Simulation summary

stillwellite-type BaBPO5 by r2SCAN => ordinary refractive index 1.653, refractive index for polarisation parallel to the c-axis 1.682
In4P6N12S [Cm] by r2SCAN => index of refraction for b-polarized light 2.314, refractive index for light polarized at θ = 88° from z and φ = 180° from x 2.330, refractive index for light polarized at θ = 2° from z and φ = 0° from x 2.404
ZnSnP2 [P-4m2] by r2SCAN => ordinary refractive index 3.256, refractive index for polarisation parallel to the c-axis 3.283
GeAsP [C2] by r2SCAN and r2SCAN+rVV10 => refractive index for light polarized at θ = 88° from z and φ = 0° from x 2.834, index of refraction for b-polarized light 3.012, refractive index for light polarized at θ = 2° from z and φ = 180° from x 3.059
KB21H18 [C2] by r2SCAN => refractive index for light polarized at θ = 75° from z and φ = 180° from x 1.673, index of refraction for b-polarized light 1.687, refractive index for light polarized at θ = 15° from z and φ = 0° from x 1.816
Cd2TeSe [I-42d] by r2SCAN => ordinary refractive index 2.657, refractive index for polarisation parallel to the c-axis 2.665
AgBiCr4O14 [I4] by r2SCAN => ordinary refractive index 2.266, refractive index for polarisation parallel to the c-axis 2.062
Cu2InBSe4 [I-4] by r2SCAN => ordinary refractive index 3.047, refractive index for polarisation parallel to the c-axis 3.068
SrTa2V2O11 [Cm] by r2SCAN => refractive index for light polarized at θ = 1° from z and φ = 180° from x 1.951, refractive index for light polarized at θ = 89° from z and φ = 0° from x 2.087, index of refraction for b-polarized light 2.090
orthorhombic K3SbS4 by r2SCAN and r2SCAN+rVV10 => na 1.934, index of refraction for b-polarized light 1.916, refractive index for polarisation parallel to the c-axis 1.927
MgSb2F12 [C2] by r2SCAN and r2SCAN+rVV10 => refractive index for light polarized at θ = 9° from z and φ = 0° from x 1.452, index of refraction for b-polarized light 1.460, refractive index for light polarized at θ = 81° from z and φ = 180° from x 1.460
Sr4BiSbO [I4mm] by r2SCAN => ordinary refractive index 2.789, refractive index for polarisation parallel to the c-axis 2.696
GaO [Imm2] by r2SCAN => na 2.030, index of refraction for b-polarized light 2.150, refractive index for polarisation parallel to the c-axis 1.889
Sr2As6O11 [P1] by r2SCAN => refractive index for light polarized at θ = 12° from z and φ = 64° from x 1.812, refractive index for light polarized at θ = 86° from z and φ = −47° from x 1.944, refractive index for light polarized at θ = 78° from z and φ = −138° from x 1.988
Ge2O3(SO4) [Pmn21] by r2SCAN => na 1.635, index of refraction for b-polarized light 1.561, refractive index for polarisation parallel to the c-axis 1.617
GaPSe2S2 [P1] by r2SCAN and r2SCAN+rVV10 => refractive index for light polarized at θ = 65° from z and φ = −91° from x 2.406, refractive index for light polarized at θ = 76° from z and φ = 6° from x 2.435, refractive index for light polarized at θ = 29° from z and φ = 123° from x 2.515
LiC5H3O4N2·H2O [P1] by r2SCAN => refractive index for light polarized at θ = 69° from z and φ = −50° from x 1.423, refractive index for light polarized at θ = 52° from z and φ = −158° from x 1.718, refractive index for light polarized at θ = 45° from z and φ = 61° from x 1.762
Cd4Te3Se [Pmm2] by r2SCAN => na 2.707, index of refraction for b-polarized light 2.711, refractive index for polarisation parallel to the c-axis 2.704
Al5As3S3 [Pmm2] by r2SCAN => na 2.496, index of refraction for b-polarized light 2.410, refractive index for polarisation parallel to the c-axis 2.471
NO3Br [P212121] by r2SCAN => na 1.564, index of refraction for b-polarized light 1.533, refractive index for polarisation parallel to the c-axis 2.403
CaGeS2 [Pmc21] by r2SCAN => na 3.485, index of refraction for b-polarized light 3.039, refractive index for polarisation parallel to the c-axis 2.737
BaMgSiO4 [P63] by r2SCAN => ordinary refractive index 1.672, refractive index for polarisation parallel to the c-axis 1.673
Ca4P2Te [I-42d] by r2SCAN and r2SCAN+rVV10 => ordinary refractive index 2.755, refractive index for polarisation parallel to the c-axis 2.771
Na3Ca3AlP4 [P63mc] by r2SCAN => ordinary refractive index 2.488, refractive index for polarisation parallel to the c-axis 2.581
MgZrWO6 [P42nm] by r2SCAN => ordinary refractive index 2.180, refractive index for polarisation parallel to the c-axis 2.252
Rb2Te2 [P-62m] by r2SCAN and r2SCAN+rVV10 => ordinary refractive index 1.766, refractive index for polarisation parallel to the c-axis 2.400
AgGaTeS [Cc] by r2SCAN => refractive index for light polarized at θ = 44° from z and φ = 180° from x 2.796, index of refraction for b-polarized light 2.850, refractive index for light polarized at θ = 46° from z and φ = 0° from x 2.882
Ag2CuTaTe4 [P-42m] by r2SCAN and r2SCAN+rVV10 => ordinary refractive index 2.673, refractive index for polarisation parallel to the c-axis 2.818
MgS [R3m] by r2SCAN => ordinary refractive index 1.934, refractive index for polarisation parallel to the c-axis 1.948; vs measured: MgS (Fm-3m): refractive index = 2.268 (at 589 nm, 298 K), refractive index = 2.271 (at 589 nm, 298 K)
MgZnSeS [P3m1] by r2SCAN => ordinary refractive index 2.235, refractive index for polarisation parallel to the c-axis 2.184
Ba2Lu2O5 [Ima2] by r2SCAN => na 1.947, index of refraction for b-polarized light 1.951, refractive index for polarisation parallel to the c-axis 1.941
defect chalcopyrite CdGa2Te4 by r2SCAN => ordinary refractive index 2.940, refractive index for polarisation parallel to the c-axis 2.966; vs measured: refractive index = 3 (spectroscopic ellipsometry)